DFT results

When NiZnTi<sub>2</sub>O<sub>6</sub> [R3] (-3% uniaxial strain along [1-100]) is calculated with r2SCAN0, the calculated electronic band gap is 5.37 eV.
We ran PBEsol+D3 on Rb<sub>4</sub>HCl<sub>3</sub> [P4/mmm] (-1.5% biaxial strain in the (100) plane) and found that its calculated electronic band gap is 3.30 eV.
We ran r2SCAN on SrMnSi [P4/nmm] and found that its calculated electronic band gap is 0.00 eV.
Experimentally, Si3N4 (amorphous) has a band gap of 5.0 eV (approximate value). We ran HSE06@PBE on willemite-II silicon nitride and found that its calculated electronic band gap is 5.52 eV.
In the lab, SnSSe (alloy, P-3m1) shows a band gap of 1.59 eV (nanostructure, diffuse reflectance). When SnSSe [C2/m] is calculated with GW (G0W0@PBEsol) (remark: doubtful: the k-points may have missed a band edge, or a crossing of bands), the calculated electronic band gap is 1.22 eV.
When InS (orthorhombic, Pnnm) at ambient pressure is measured, the band gap is 2.11 eV (single crystal, 10 K, optical absorption). When orthorhombic InS [Pnnm] (at 2 GPa) is calculated with WC, the calculated electronic band gap is 0.42 eV.
In the lab, unstrained RuAs2 (Pnnm) shows an optical gap of 0.8 eV (300 K, direct, approximate). We ran WC on marcasite-type ruthenium diarsenide (+0.5% uniaxial strain along [010]) (remark: doubtful: the k-points may have missed a band edge, or a crossing of bands) and found that its calculated electronic band gap is 0.44 eV.
We ran LDA on Sc<sub>3</sub>Hf<sub>2</sub>N<sub>3</sub>O<sub>4</sub> [Immm] (on the lattice of Sc3Ti2N3O4) and found that its calculated electronic band gap is 0.00 eV.
We ran HSE06@PBE on CdHgPCl [Pmm2] (+2.4% biaxial strain in the (010) plane, other dimensions held) and found that its calculated electronic band gap is 1.67 eV.
In the lab, In0.75Ga0.25P (P63mc) shows a band gap of 1.6 eV (nanostructure, 10 K, photoluminescence assigned to band-to-band emission). When In<sub>3</sub>GaP<sub>4</sub> [Cm] is calculated with HSE06@PBE, the calculated electronic band gap is 1.31 eV.
When ZrSnS2Se2 [C2] (+1.5% uniaxial strain along [010]) is calculated with PBE, the calculated electronic band gap is 1.00 eV.
We ran r2SCAN on AlBNP [P-6m2] (+2% uniaxial strain along [11-20]) and found that its calculated electronic band gap is 0.29 eV.
Measurements on Se (P3221) find a band gap of 1.8 eV (grey (trigonal)). We ran HSE06@PBE on t-selenium and found that its calculated electronic band gap is 1.01 eV.
When Mg<sub>2</sub>CdZnO<sub>4</sub> [C2/m] is calculated with PBEsol, the calculated electronic band gap is 0.70 eV.
When W<sub>3</sub>MoC<sub>4</sub> [Amm2] (+1.5% uniaxial strain along [100]) is calculated with PW91, the calculated electronic band gap is 0.00 eV.
When a 2D sheet of cadmium bromide (on the lattice of CdCl2) is calculated with PBE, the calculated electronic band gap is 3.23 eV.